PtC2N2H8Cl2 (P-1): calculated and measured properties

Volume. Calculations give 9.99 Å³/atom with r2SCAN+rVV10. Measurements give 10.53 Å³/atom (294 K, diffraction).